First-principles data

| Crystal | Space group | System | Theory | Remark | Maximum zone-center phonon frequency (no LO-TO splitting) [cm^-1] | experiment |
|---|---|---|---|---|---|---|
| ordered TiS1.75Se0.25 | R3m | - | PET-OMAD-S (machine-learned potential) | without LO-TO splitting | 364 | - |
| B4 Cd1 H16 Mn1 | Cmm2 | - | PET-OMat-S (machine-learned potential) | without LO-TO splitting | 2525 | - |
| ordered TiNCl0.5Br0.5 | Pmm2 | - | MACE-MPA-0+D3(BJ) (machine-learned potential) | without LO-TO splitting | 588 | - |
| pyrargyrite (Ag3SbS3) | R3c | at 1.5 GPa | DFT (PBE) | without LO-TO splitting | 323 | Ag3SbS3 (R3c) at ambient pressure: highest zone-centre phonon = 322 cm⁻¹ (powder, 77 K, infrared absorption) |
| AgBiAsI | R3m | on the lattice of AgBiPI | MACE-MPA-0+D3(BJ) (machine-learned potential) | without LO-TO splitting | 157 | - |
| ordered AlAs0.25P0.75 | P-43m | - | DFT (PBE) | without LO-TO splitting | 418 | - |
| Al4 Mg1 O8 Sn1 | F-43m | - | SevenNet-l3i5 (machine-learned potential) | without LO-TO splitting | 696 | - |
| Ca1 I8 Pb3 | - | atomically thin sheet | DFT (PBE) | without LO-TO splitting | 164 | - |
| Cu1 In1 O1 | Cmme | - | DFT (PBEsol) | doubtful: it relaxed to a cell whose proportions differ from the given one's by over 8%; without LO-TO splitting | 611 | - |
| cuprite-type silver(I) oxide | - | - | DFT (r2SCAN) | without LO-TO splitting | 549 | highest zone-centre phonon = 540 cm⁻¹ (powder, 300 K, far-infrared absorption) |
| CdPbS2 | P4/mmm | at 2 GPa | DFT (PBE) | without LO-TO splitting | 189 | - |
| N8 Si5 Zr1 | Pm | - | PET-MAD-S 1.6 (machine-learned potential) | without LO-TO splitting | 1130 | - |
| SiTi | Fm-3m | -1% biaxial strain in the (001) plane | PET-MAD-S 1.6 (machine-learned potential) | without LO-TO splitting | 440 | - |
| chalcopyrite AgInSe2 | I-42d | +2% biaxial strain in the (001) plane, other dimensions held | DFT (PBEsol) | without LO-TO splitting | 191 | unstrained AgInSe2 (I-42d): highest zone-centre phonon = 219 cm⁻¹ (single crystal, polarised far-infrared reflectivity at room temperature) |
| Mg5Zn2O7 | C2/m | +1.5% uniaxial strain along [010] | DFT (PBEsol) | without LO-TO splitting | 571 | - |
| B2 cobalt aluminide | - | +1% (001) biaxial strain | CHGNet 0.3.0 (machine-learned potential) | without LO-TO splitting | 209 | - |
| ZrN (zirconium nitride) | Fm-3m | cell parameters taken from TiN | DFT (PBEsol) | without LO-TO splitting | 743 | - |
| Sb4GaN5 | R3m | - | PET-MAD-S 1.6 (machine-learned potential) | doubtful: it relaxed to a cell whose proportions differ from the given one's by over 8%; without LO-TO splitting | 660 | - |
| Cd3 Hg1 Pd3 Sn1 | Pm | - | SevenNet-l3i5 (machine-learned potential) | without LO-TO splitting | 162 | - |
| Cd2 S2 Se1 Zn1 | I-4m2 | +1% (001) biaxial strain | Stillinger-Weber (force field) | without LO-TO splitting | 427 | - |
| HfGeSi4N8 | Pm | - | GFN1-xTB (tight binding) | without LO-TO splitting | 984 | - |
| cubic antiperovskite Ca3SiO | - | - | DFT (PBEsol) | without LO-TO splitting | 355 | - |
| rhombohedral BTO | - | +1.6% (10-10) biaxial strain | DFT (PBE) | without LO-TO splitting | 570 | unstrained BaTiO3 (R3m): highest zone-centre phonon = 522 cm⁻¹ (single crystal, Raman scattering) |
| InGa3TeSe3 | P3m1 | - | PET-OMat-S+D3(BJ) (machine-learned potential) | without LO-TO splitting | 286 | - |